Simulation summary

* hieratite (potassium silicofluoride), +1.6% uniaxial deformation along [001], cell otherwise fixed: PBE (remark: without LO-TO splitting) top zone-centre optical mode 698 cm-1 [experimental value: unstrained K2SiF6 (cubic, Fm-3m): highest zone-centre phonon = 722 cm⁻¹ (powder, infrared and INS)]
* HgB₂TiO₆ (R3̄, No. 148): MACE-MPA-0 (machine-learned potential) formation energy per atom -2.31 eV atom⁻¹
* Pt₅InP (P4/mmm, No. 123), ε_biax = +1% in the (110) plane: PW91 electronic density of states near the Fermi level (within about 0.2 eV) 0.207 states/eV per atom
* Ga6ScInN8 (R-3m): SevenNet-0+D3(BJ) (machine-learned potential) formation energy per atom -0.40 eV atom⁻¹
* PtSSe, two-dimensional crystal: GFN1-xTB (tight binding) average in-plane Young's modulus of the sheet 47.17 N/m
* PdNiGe₂ (P2₁/m, No. 11), ε_biax = +1.5% in the (010) plane: vdW-DF-cx electronic density of states near the Fermi level (within about 0.2 eV) 0.357 states/eV per atom
* ordered AlAs₀.₅P₀.₅ (P3m1, No. 156), ε_biax = +1.5% in the (101̄0) plane: PBE+D3 strain energy 4.858 meV/atom, mean biaxial stress (tension positive) 2.335 GPa
* SrMg₃ (P6₃/mmc, No. 194): r2SCAN calculated band gap 0.00 eV
* MoSSe (P3̄m1, No. 164): HSE06@PBE calculated band gap 1.03 eV [experimental value: MoSSe (Janus 1H monolayer, P3m1): optical gap = 1.75 eV (monolayer, 77 K, photoluminescence)]
* TaNb₂Se₆ (C2/m, No. 12): PBE+D3(BJ) unit-cell edge length a 17.90 Å, lattice constant b 3.430 Å, c-axis length 6.116 Å, ρ_calc 7.437 g cm⁻³, average nearest-neighbor distance ⟨dNN⟩ 2.574 Å, lattice angle β of the conventional cell 90.34 °
* TaSnS₄ (P6̄m2, No. 187): LDA (remark: doubtful: it includes the strain energy of another functional's geometry) formation energy per atom -0.68 eV atom⁻¹
* NbMoS₂Se₂ (P3m1, No. 156), ε_biax = +1.6% in the (0001) plane: GFN1-xTB (tight binding) electronic density of states near the Fermi level (within about 0.2 eV) 0.801 states/eV per atom, strain energy 4.284 meV/atom, mean biaxial stress (tension positive) 2.230 GPa
* LiAgF₂ (R3̄m, No. 166), -2% uniaxial strain parallel to [11̄00]: PBE min. optical phonon freq. at Γ (imag. as negative) 87.47 cm-1, average ε∞ 3.865, static refractive index n(0) averaged over directions 1.966
* NbAl₅ (P6₃22, No. 182), -0.8% uniaxial strain parallel to [0001]: PBE min. optical phonon freq. at Γ (imag. as negative) 124.3 cm-1
* ordered Cd₀.₅Hg₀.₅S₀.₅Se₀.₅ (P3m1, No. 156): PBEsol average volume per atom 26.9 Å3/atom
* Ge₆SSe₂Te₃ (C2/m, No. 12), under an applied pressure of 6 GPa: PBE maximum distance from Se to its first-shell neighbors 2.765 Å, dilatation ΔV/V -8.801 %